Calculated properties

monoclinic Ir3 Ti2 Zn1 (space group C2/m, #12) by DFT-PBEsol -> elastic shear modulus 105 GPa, Young's modulus (Y) 276 GPa
orthorhombic Al1 Ge1 Mo1 (space group Fdd2, #43) by DFT-r2SCAN -> elastic shear modulus 107 GPa, Young's modulus (Y) 267 GPa
monoclinic Ir1 La2 O6 (space group P2₁/c, #14) by DFT-r2SCAN -> elastic shear modulus 38 GPa, Young's modulus (Y) 99 GPa
Ni3Sn-type LaAl3 (space group P63/mmc) by DFT-r2SCAN -> elastic shear modulus 42 GPa, Young's modulus (Y) 103 GPa
hexagonal TaC (tantalum carbide) (space group P6₃/mmc, #194) by DFT-r2SCAN -> elastic shear modulus 228 GPa, Young's modulus (Y) 559 GPa; vs measured: TaC (Fm-3m): shear modulus 216 GPa (room-temperature experiment of Brown et al. 1966), Young's modulus 560 GPa
rhombohedral Ca2 Ga1 Ir3 (space group R-3m, #166) by DFT-r2SCAN -> elastic shear modulus 56 GPa, Young's modulus (Y) 149 GPa
GdIn11Ge6Te35Se (space group P1) by r2SCAN+rVV10 -> elastic shear modulus 9 GPa, Young's modulus (Y) 23 GPa
tetragonal Ca1 N7 O1 Y6 Zr1 (space group P4/mmm, #123) by r2SCAN+rVV10 -> elastic shear modulus 129 GPa, Young's modulus (Y) 310 GPa
Ca3ZnO4 (space group I-43m) by DFT-r2SCAN -> elastic shear modulus 67 GPa, Young's modulus (Y) 171 GPa
Ni3IrGe4 (space group P21/m) by DFT-r2SCAN -> elastic shear modulus 74 GPa, Young's modulus (Y) 193 GPa
NaCaAlTeO6 (space group P312) by r2SCAN+rVV10 -> elastic shear modulus 79 GPa, Young's modulus (Y) 198 GPa
tetragonal N7 Sc7 Ta2 (space group I4/mmm, #139) by DFT-r2SCAN -> elastic shear modulus 134 GPa, Young's modulus (Y) 330 GPa